Task: estimate the MACE-MPA-0 (machine-learned potential) result for rhombohedral Hf2PdAl3 (R-3m) (remark: without LO-TO splitting).
Answer: top zone-centre optical mode 406 cm^-1

Q: What does EAM (force field) give for MgZrNi2 (Fm-3m) (+2.25% shear strain between [001] and [110]) (remark: without LO-TO splitting)?
A: The top zone-centre optical mode is 362 cm^-1.

Task: estimate the r2SCAN result for cubic Ba2ZnSeO6 (Fm-3m) (under biaxial strain of +2.4% in the (001) plane) (remark: without LO-TO splitting).
Answer: top zone-centre optical mode 641 cm^-1

Q: What does r2SCAN give for In6LuScO2 (Fm-3m) (on the lattice of Y6LuScO2) (remark: without LO-TO splitting)?
A: The top zone-centre optical mode is 189 cm^-1.

Q: What does PET-OMAD-S (machine-learned potential) give for cubic MgRuPdIn (F-43m) (under biaxial strain of -0.8% in the (111) plane) (remark: without LO-TO splitting)?
A: The top zone-centre optical mode is 286 cm^-1.

Q: What does PBEsol give for hexagonal La2O3 (P-3m1) (remark: without LO-TO splitting)?
A: The top zone-centre optical mode is 438 cm^-1.
When it is measured, the highest zone-centre phonon is 408 cm⁻¹ (single crystal, Raman spectroscopy).

Task: estimate the HSE06 result for cubic CuPd2In (Fm-3m) (keeping the HfPd2In lattice) (remark: without LO-TO splitting).
Answer: top zone-centre optical mode 130 cm^-1

Task: estimate the LDA result for tetragonal LiAg2SbS4 (I-4) (remark: without LO-TO splitting).
Answer: top zone-centre optical mode 424 cm^-1

Task: estimate the PET-OMAD-S (machine-learned potential) result for trigonal LiLaSe2 (P-3m1) (remark: without LO-TO splitting).
Answer: top zone-centre optical mode 293 cm^-1

Q: What does AM05 give for Ba3ZnO (Pm-3m) (remark: without LO-TO splitting)?
A: The top zone-centre optical mode is 141 cm^-1.

Q: What does MACE-MPA-0 (machine-learned potential) give for cubic VCu3 (Fm-3m) (remark: without LO-TO splitting)?
A: The top zone-centre optical mode is 217 cm^-1.

Q: What does PBEsol give for tetragonal YRu2P2 (I4/mmm) (under +1.12% shear between [100] and [001]) (remark: without LO-TO splitting)?
A: The top zone-centre optical mode is 437 cm^-1.

Task: estimate the r2SCAN result for orthorhombic strontium disulfide (SrS2) (Immm) (remark: without LO-TO splitting).
Answer: top zone-centre optical mode 487 cm^-1
In experiments on SrS2 (C2/c), the highest zone-centre phonon is 474 cm⁻¹ (nanostructure, Raman).

Task: estimate the SevenNet-l3i5 (machine-learned potential) result for orthorhombic In4SbAs5 (Imm2) (remark: without LO-TO splitting).
Answer: top zone-centre optical mode 198 cm^-1

Q: What does SevenNet-l3i5 (machine-learned potential) give for orthorhombic SnGe4C (Imm2) (P = 3 GPa) (remark: without LO-TO splitting)?
A: The top zone-centre optical mode is 528 cm^-1.

Task: estimate the r2SCAN result for tetragonal perovskite potassium niobium oxide (-2% [001] uniaxial strain) (remark: without LO-TO splitting).
Answer: top zone-centre optical mode 582 cm^-1
Experiment gives unstrained KNbO3 (orthorhombic perovskite, Amm2) a highest zone-centre phonon of 602 cm⁻¹ (ceramic, 300 K, Raman scattering).

Task: estimate the PET-OMAD-S+D3(BJ) (machine-learned potential) result for ZrSnPtS6 (P3m1) (remark: doubtful: it relaxed to a cell whose proportions differ from the given one's by over 8%; without LO-TO splitting).
Answer: top zone-centre optical mode 360 cm^-1

Task: estimate the PBEsol result for Ba2AlNbO6 (Fm-3m) (+3% uniaxial strain along [111]) (remark: without LO-TO splitting).
Answer: top zone-centre optical mode 740 cm^-1

Task: estimate the PET-OMat-S (machine-learned potential) result for trigonal Ru2NiAl3 (P-3m1) (remark: without LO-TO splitting).
Answer: top zone-centre optical mode 345 cm^-1

Q: What does LDA give for H4SnN2F2 (C2/m) (remark: without LO-TO splitting)?
A: The top zone-centre optical mode is 3288 cm^-1.

Task: estimate the MACE-MPA-0 (machine-learned potential) result for trigonal BaMgAu2Al2 (P-3m1) (remark: without LO-TO splitting).
Answer: top zone-centre optical mode 256 cm^-1

Task: estimate the SevenNet-l3i5 (machine-learned potential) result for cubic indium(III) nitride (remark: without LO-TO splitting).
Answer: top zone-centre optical mode 430 cm^-1
Measurements on InN (F-43m) find a highest zone-centre phonon of 457 cm⁻¹ (film, Raman scattering).

Task: estimate the PET-OMAD-S (machine-learned potential) result for tetragonal MgTaNi2 (P4/mmm) (remark: without LO-TO splitting).
Answer: top zone-centre optical mode 271 cm^-1

Task: estimate the HSE06+D3(BJ) result for trigonal Zr2SSeTe2 (P3m1) (remark: without LO-TO splitting).
Answer: top zone-centre optical mode 307 cm^-1

Task: estimate the HSE06 result for cubic TiPd2In (Fm-3m) (remark: without LO-TO splitting).
Answer: top zone-centre optical mode 191 cm^-1

Task: estimate the PET-OMat-S (machine-learned potential) result for ZnWO4 (I41/a) (remark: without LO-TO splitting).
Answer: top zone-centre optical mode 829 cm^-1
In the lab, ZnWO4 (wolframite, monoclinic, P2/c) shows a highest zone-centre phonon of 908 cm⁻¹ (powder, 300 K, Raman scattering).

Q: What does rVV10 give for monoclinic HfTiSe4 (P2/m) (remark: without LO-TO splitting)?
A: The top zone-centre optical mode is 251 cm^-1.

Task: estimate the LDA result for rhombohedral SnSb2Te4 (R-3m) (remark: without LO-TO splitting).
Answer: top zone-centre optical mode 166 cm^-1
In the lab, it shows a highest zone-centre phonon of 162.4 cm⁻¹ (rhombohedral septuple-layer, single crystal, 300 K, Raman).

Task: estimate the r2SCAN result for triclinic CsYIn2I4Br2 (P1) (+1% [001] uniaxial strain) (remark: without LO-TO splitting).
Answer: top zone-centre optical mode 176 cm^-1

Q: What does PET-MAD-S 1.6 (machine-learned potential) give for tetragonal CsClF (I4/mmm) (remark: without LO-TO splitting)?
A: The top zone-centre optical mode is 426 cm^-1.

Q: What does r2SCAN give for orthorhombic YFeAl2 (Cmcm) (remark: without LO-TO splitting)?
A: The top zone-centre optical mode is 342 cm^-1.

Q: What does PBEsol+D3(BJ) give for tetragonal Li2CaTiO4 (I-42m) (remark: without LO-TO splitting)?
A: The top zone-centre optical mode is 715 cm^-1.